DFT results

compound & space group & case & lab value & functional & remark & result \\
\hline
hafnium tungsten oxide HfWO5 & C2 & - & - & GGA-PBEsol & - & heat of formation -2.74 eV/atom \\
C5Hf2Si3 & R3m & - & - & revTPSS & - & theoretical min. direct gap 1.183 eV \\
manganese vanadium phosphide MnVP2 & Pmn21 & - & - & GGA-PBEsol & - & mean density of states in a window of roughly ±0.2 eV centred on EF 0.741 states/eV per atom \\
ferroelectric lithium tantalate & R3c & - & formation enthalpy -1416 kJ/mol (rhombohedral, powder, 298 K, oxide melt solution calorimetry with thermochemical cycle) & GGA-PBEsol & - & heat of formation -2.78 eV/atom \\
CsCaH3 (cesium calcium hydride) & Pm-3m & +1% (111) biaxial strain & - & GGA-PBEsol & - & me* 0.43 m_e \\
intermetallic TaW6 & Fmmm & - & - & GFN1-xTB (tight binding) & - & GH 138.7 GPa; E_Hill 357.6 GPa \\
CsLiO4Te & I-4 & - & - & GGA-PBE & - & static εr 5.9 \\
tetragonal N3Nb4 & - & +3% (001) biaxial strain, out-of-plane dimension fixed & - & GGA-PBEsol & - & average nearest-neighbor distance 2.154 Å; shortest bond length from Nb to its first coordination sphere 2.144 Å; largest Nb–ligand distance in the first coordination shell 2.245 Å \\
berlinite (aluminum phosphate) & P3121 & [11-20] axis strained uniaxially by +3% & - & DFT-LDA & - & strain energy per atom 1.786 meV atom⁻¹; uniaxial stress (tension positive) 1.540 GPa \\
ordered Sb2S1.5Se0.5Te & - & 2D sheet, uniaxial strain εxx = +4%, x ∥ shortest lattice vector & - & DFT-LDA & doubtful & IP 5.41 eV \\
AgGaTe2 (silver gallium telluride) & I4/mcm & - & AgGaTe2 (chalcopyrite, I-42d): density 6.05 g/cm³ (X-ray) & GGA-PBEsol & - & unit-cell parameter a 8.452 Å; lattice constant c 5.640 Å; ρ 7.135 g/cc; average nearest-neighbor distance 2.831 Å \\
TaN (tantalum nitride) & P63/mmc & - & - & DFT-LDA & - & mean density of states in a window of roughly ±0.2 eV centred on EF 0.171 states/eV per atom; ⟨vF⟩ 4.077 10⁵ m/s \\
CuSe2O5 (copper diselenite) & C2/c & +0.75% (010) biaxial strain & - & SevenNet-0+D3(BJ) (machine-learned potential) & not the ground state & strain energy per atom 0.154 meV atom⁻¹; average in-plane stress (σxx + σyy)/2 (tensile > 0) 0.240 GPa \\
ordered Ba0.5Sr0.5Hf0.5Ti0.5O3 & F-43m & at a pressure of 5 GPa & - & GGA-PBEsol & - & theoretical min. direct gap 2.499 eV \\
europium ruthenium germanide Eu2Ru5Ge9 & I4/mmm & - & - & PBE+U & - & net magnetization 0.00 μB/atom \\
C2SiZr & Cm & at a pressure of 3 GPa & - & GGA-PBE & doubtful: the gap is so narrow that the bands may be inverted & me* 1.73 m_e \\
yttrium indium aluminum nitride YIn2AlN4 & I4/mmm & - & - & MACE-MPA-0 (machine-learned potential) & - & heat of formation -0.51 eV/atom \\
hexagonal nickel(II) telluride & - & ε = -3% along [0001], all other strain components zero & - & GGA-PBEsol & - & average nearest-neighbor distance 2.564 Å; shortest bond length from Te to its first coordination sphere 2.615 Å; largest Te–ligand distance in the first coordination shell 2.615 Å \\
SrTiO3 (strontium titanate) & P4mm & - & SrTiO3 (Pm-3m): Young's modulus 285 GPa; SrTiO3 (perovskite structure, Pm-3m): transverse speed of sound 4.78 km/s (polycrystal); SrTiO3 (perovskite, Pm-3m): shear modulus 117 GPa (isotropic aggregate), Poisson's ratio 0.226 (298 K, Hill average of single-crystal elastic constants, ultrasonic pulse); SrTiO3 (perovskite, cubic, Pm-3m): longitudinal speed of sound 8.029 km/s (298 K, Hill average of single-crystal constants, ultrasonic pulse), Debye temperature 689.6 K (298 K, from elastic constants, Hill average of single-crystal constants, ultrasonic pulse) & rigid-ion Morse (force field) & doubtful & GH 96.31 GPa; E_Hill 242.8 GPa; Voigt-Reuss-Hill Poisson ratio ν_VRH 0.261; polycrystalline longitudinal elastic wave velocity vl 7.675 km/s; polycrystalline transverse sound velocity 4.368 km/s; Debye temperature from elastic wave velocities 630.1 K \\
intermetallic LiZnAuSn & F-43m & at a pressure of 4.5 GPa & - & r²SCAN & - & unit-cell parameter a 6.425 Å; ρ 9.715 g/cc; average nearest-neighbor distance 2.782 Å; shortest bond length from Sn to its first coordination sphere 2.782 Å; largest Sn–ligand distance in the first coordination shell 2.782 Å; change in cell volume -4.961 % \\
potassium gold fluoride K2AuF4 & C2/m & - & - & PBE+D3(BJ) & - & mean density of states in a window of roughly ±0.2 eV centred on EF 0.509 states/eV per atom \\
Ge2MoNi3Si2 & Pm & - & - & TPSS & doubtful: it includes the strain energy of another functional's geometry & heat of formation -0.24 eV/atom \\
magnesium tantalum indium carbide MgTaInC & P-6m2 & - & - & PBEsol+SOC & - & mean density of states in a window of roughly ±0.2 eV centred on EF 0.492 states/eV per atom \\
ordered InP0.5Sb0.5 & P-4m2 & - & - & PBE+D3 & without LO-TO splitting & highest phonon wavenumber at q = 0 (without LO–TO splitting) 275 cm^-1 \\
NiPS3 (nickel phosphorus trisulfide) & - & 2D sheet, biaxially strained in plane by +4.5% & - & GGA-PBEsol & doubtful & mean density of states in a window of roughly ±0.2 eV centred on EF 0.694 states/eV per atom; strain energy per atom 40.34 meV atom⁻¹; mean in-plane 2D stress (positive = tensile) 4.612 N/m \\
Ni (nickel) & I4/mmm & at a pressure of 8 GPa & Ni (Fm-3m) at ambient pressure: volume 10.94 Å³/atom (diffraction) & DFT-LDA & - & V/N 9.8 Å^3/atom \\
intermetallic PtPb4 & P4/nbm & -0.75% (100) biaxial strain & - & GGA-PBEsol & - & mean density of states in a window of roughly ±0.2 eV centred on EF 0.493 states/eV per atom; strain energy per atom 0.685 meV atom⁻¹; average in-plane stress (σxx + σyy)/2 (tensile > 0) -0.530 GPa \\
rubidium potassium manganese oxide RbK5Mn2O7 & Pc & - & - & PBE+U & - & unit-cell parameter a 6.643 Å; b-axis lattice constant 9.344 Å; lattice constant c 11.10 Å; β angle of the conventional unit cell 121.8 deg \\
BiCuOSe & P4/nmm & ε = +1.6% along [100], all other strain components zero & - & PET-MAD-S 1.6 (machine-learned potential) & - & strain energy per atom 1.780 meV atom⁻¹; uniaxial stress (tension positive) 2.023 GPa \\
Hf2TiTaO8 & P2/m & - & - & GGA-PBE & - & net magnetization 0.03 μB/atom \\
ordered Hf0.5Zr0.5O2 & Pc & +1.6% (001) biaxial strain & - & GGA-PBEsol & - & V/N 11.3 Å^3/atom \\
iridium cobalt silicide IrCoSi2 & Pmn21 & - & - & MACE-MPA-0 (machine-learned potential) & doubtful: it relaxed to a cell whose proportions differ from the given one's by over 8%; without LO-TO splitting & highest phonon wavenumber at q = 0 (without LO–TO splitting) 458 cm^-1 \\